Calculated properties

IrCo3Ni (Imm2) by PET-OMat-S (machine-learned potential) => atomic volume 12 Å^3/atom
FeNb2TeS5 (Cm, monoclinic) by r2SCAN+rVV10 => atomic volume 21 Å^3/atom
Sr2CoBiO6 (I4/m, tetragonal) by r²SCAN (remark: doubtful) => atomic volume 13 Å^3/atom
CdSiN2 (R-3m, rhombohedral) by optPBE-vdW => atomic volume 16 Å^3/atom
LuCo3CuC (P6/mmm, hexagonal), under uniaxial strain of +0.8% in the [0001] direction by GGA-PBEsol => atomic volume 12 Å^3/atom
CoSi2 (Pnnm, orthorhombic) by MACE-MPA-0 (machine-learned potential) => atomic volume 13 Å^3/atom; vs measured: CoSi2 (Fm-3m): volume 12.87 Å³/atom (diffraction)
Li7Mg5Ni4Ag2 (Cm, monoclinic) by PET-OMAD-S (machine-learned potential) => atomic volume 15 Å^3/atom
Co2Cu4AgNi (Pmm2) by EAM (force field) => atomic volume 12 Å^3/atom
Pb3ZnHg2Te6 (Cmmm, orthorhombic) by r²SCAN => atomic volume 31 Å^3/atom
C3GeSi10 (R3m) by r²SCAN => atomic volume 16 Å^3/atom
Co5PdAl6 (Cmmm, orthorhombic) by PET-OMat-S (machine-learned potential) => atomic volume 12 Å^3/atom
ordered Cd0.625Hg0.375Se0.75Te0.25 (R3m, rhombohedral), under uniaxial strain of +1.5% in the [1-100] direction by MACE-MPA-0 (machine-learned potential) => atomic volume 32 Å^3/atom
Mo4RuPt2Ni (Amm2, orthorhombic) by MACE-MPA-0 (machine-learned potential) => atomic volume 15 Å^3/atom
PbCd2SeTe2 (P3m1, trigonal), 1 GPa by GGA-PBEsol => atomic volume 34 Å^3/atom
WNi (Pmma, orthorhombic) by r²SCAN => atomic volume 13 Å^3/atom
F (R-3m, rhombohedral) by LDA => atomic volume 11 Å^3/atom
CB4Cl6O (R3m) by r2SCAN+D3(BJ) => atomic volume 21 Å^3/atom; vs measured: volume 22.69 Å³/atom (292 K, diffraction)
Hf3Mn2Ag (P4/mmm, tetragonal) by GGA-PBEsol => atomic volume 17 Å^3/atom
Co5Ni3 (Cmmm, orthorhombic), under uniaxial strain of +1.5% in the [100] direction by PET-OMat-S (machine-learned potential) => atomic volume 11 Å^3/atom
ordered AlAs0.8Sb0.2 (Imm2, orthorhombic), biaxially strained by +3.6% in the (001) plane by LDA => atomic volume 24 Å^3/atom
Ba2In5Al3 (P-4m2), at 0.5 GPa by PET-MAD-S 1.6 (machine-learned potential) => atomic volume 27 Å^3/atom
ScHf2VC4 (P2/m), -4.5% biaxial strain in the (010) plane by GGA-PBEsol => atomic volume 11 Å^3/atom
CrRu2 (C2/m, monoclinic) by PET-OMat-S (machine-learned potential) => atomic volume 13 Å^3/atom
tetragonal CsPbBr3, biaxially strained by +1.2% in the (001) plane by GGA-PBEsol => atomic volume 40 Å^3/atom; vs measured: unstrained CsPbBr3 (Pnma): volume 39.66 Å³/atom (293 K, diffraction)